Simulation summary

1. TaMo (Pm$\bar{3}$m): DFT (PBEsol) volume per atom 16.3 Å^3/atom
2. Co3Zn2O8 (P63mc), +0.5% biaxial strain in the (0001) plane: DFT (PBEsol) volume per atom 9.7 Å^3/atom
3. TiSnP$_2$I$_2$ (Pm): rev-vdW-DF2 volume per atom 28.2 Å^3/atom
4. titania (P6$_2$22), -2% (10$\bar{1}$0) biaxial strain: Buckingham (force field) volume per atom 21.2 Å^3/atom [experimental value: unstrained TiO2 (P42/mnm): volume 10.40 Å³/atom (diffraction)]
5. KScHf$_2$O$_6$ (P4/mmm): PET-OMat-S (machine-learned potential) volume per atom 13.4 Å^3/atom
6. Hf$_2$NbN$_3$ (P$\bar{3}$m1), under uniaxial strain of +1.5% in the [0001] direction: PET-OMAD-S (machine-learned potential) volume per atom 11.2 Å^3/atom
7. Pt$_3$Se$_2$Te$_4$ (Cm): r2SCAN+D3(BJ) volume per atom 23.5 Å^3/atom
8. TaNb2N3 (R32): DFT (PBEsol) volume per atom 10.6 Å^3/atom
9. In$_7$AlAs$_8$ (Pmm2), +3% (001) biaxial strain: DFT (r2SCAN) volume per atom 28.4 Å^3/atom
10. hexagonal gallium(II) sulfide, +1.5% (0001) biaxial strain: PBE+D3(BJ) volume per atom 21.9 Å^3/atom [experimental value: unstrained GaS (P63/mmc): volume 21.57 Å³/atom (diffraction)]
11. In$_3$GaAs$_3$Sb (Amm2): PW91 volume per atom 29.6 Å^3/atom
12. 2H-cuprous aluminate, -1% (0001) biaxial strain: rigid-ion Morse (force field) volume per atom 9.7 Å^3/atom [experimental value: unstrained CuAlO2 (P63/mmc): volume 9.99 Å³/atom (diffraction)]
13. Zn$_2$SeTe (P$\bar{4}$m2): PET-MAD-S 1.6+D3(BJ) (machine-learned potential) volume per atom 25.1 Å^3/atom
14. CdHgSeTe (P3m1): DFT (PBEsol) volume per atom 31.4 Å^3/atom
15. TaGe$_2$Sb (R3m): DFT (PBEsol) volume per atom 20.2 Å^3/atom
16. AgCu$_5$Sn$_2$ (Pmm2), -0.8% (001) biaxial strain: DFT (PBEsol) volume per atom 14.6 Å^3/atom
17. CuIn$_5$Se$_8$ (P$\bar{4}$2m), -2% (001) biaxial strain: PET-OMAD-S (machine-learned potential) volume per atom 26.7 Å^3/atom
18. Nb (Im-3m), at 9 GPa: EAM (force field) volume per atom 17.2 Å^3/atom [experimental value: Nb (Im-3m) at ambient pressure: volume 17.98 Å³/atom (diffraction)]
19. IrCoAl$_2$ (P4/mmm): DFT (PBEsol) volume per atom 12.4 Å^3/atom
20. PtPd2Co3Si3 (Amm2): DFT (PBEsol) volume per atom 12.4 Å^3/atom
21. Co$_4$B$_3$ (C2/c), -1.5% (100) biaxial strain: DFT (PBE) volume per atom 8.1 Å^3/atom
22. BaBiO$_2$Cl (Cmcm): r2SCAN+D4 volume per atom 21.8 Å^3/atom
23. Ga$_2$Al$_2$SnO$_8$ (C2/m): DFT (r2SCAN) volume per atom 11.1 Å^3/atom
24. PtNi3GeSi (P3m1): TPSS volume per atom 12.5 Å^3/atom
25. MgAgN (Pnma), under uniaxial strain of +1.6% in the [100] direction: PET-MAD-S 1.6 (machine-learned potential) volume per atom 13.3 Å^3/atom
26. CuMgO₂ (P3m1), P3m1 ordering, 38% unlike pairs: DFT-LDA (remark: doubtful) volume per atom 10.6 Å^3/atom
27. SnGeO$_4$ (P2$_1$2$_1$2): SevenNet-0 (machine-learned potential) volume per atom 10.9 Å^3/atom
28. KAs4O6Br (P6/mmm): SevenNet-l3i5 (machine-learned potential) volume per atom 19.1 Å^3/atom [experimental value: volume 17.86 Å³/atom (diffraction)]
29. Cs2AgCrCl6 (P-3m1), +2% uniaxial strain along [11-20]: DFT-LDA volume per atom 25.9 Å^3/atom
30. orthorhombic TiNiSi (Pnma), +2% (001) biaxial strain: PET-OMAD-S (machine-learned potential) volume per atom 13.1 Å^3/atom [experimental value: unstrained TiNiSi (Pnma): volume 13.19 Å³/atom (diffraction)]
31. HfTa$_2$ZrSi$_4$ (Pmm2), +1% (001) biaxial strain: DFT (r2SCAN) volume per atom 17.0 Å^3/atom
32. MoZrN$_2$ (P4/mmm): DFT (PBEsol) volume per atom 10.8 Å^3/atom